Computed values

Al2CaP2 (R-3m, no. 166) | HSE | computed E_g (direct) 2.398 eV
Ba3Mg2As4 (C2/m), at 1.5 GPa | HSE | computed E_g (direct) 0.269 eV
In4AlSb5 (R3m) | HSE | computed E_g (direct) 0.597 eV | hole conductivity effective mass (directional harmonic mean) 0.085 mₑ
ordered YOCl0.5I0.5 (P4mm, no. 99) | HSE12s | computed E_g (direct) 4.824 eV
GaAl2P3 (Imm2) | HSE | computed E_g (direct) 2.631 eV
S2Se4Sn3 (P-3m1, no. 164), (0001) biaxial strain, ε_∥ = +4.5%, ε_⊥ = 0 | mTASK | computed E_g (direct) 1.931 eV
ordered In0.6Al0.4P0.8As0.2 (R3m, no. 160), using the Ga3Al2P4As cell parameters | AM05 | computed E_g (direct) 1.741 eV
FLiO3S (C2/m, no. 12), (001) biaxial strain, ε_∥ = +1.5%, ε_⊥ = 0 | rVV10 | computed E_g (direct) 5.522 eV
AgAlO2 (Pna2_1, no. 33), biaxial ε_∥ = -2.4%, (001) plane | HSE | computed E_g (direct) 2.625 eV
beta-GaSe, at a pressure of 0.5 GPa | DSH | computed E_g (direct) 2.254 eV; vs expt.: GaSe (P63/mmc) at ambient pressure: smallest direct gap 1.97 eV (powder, diffuse reflectance)
Cd2MgS2Te (P3m1, no. 156) | mBEEF | computed E_g (direct) 0.872 eV
ordered Hg0.5Zn0.5S0.5Te0.5 (I2_12_12_1, no. 24), +0.75% strain applied along the [001] axis | GGA-PBEsol | computed E_g (direct) 0.258 eV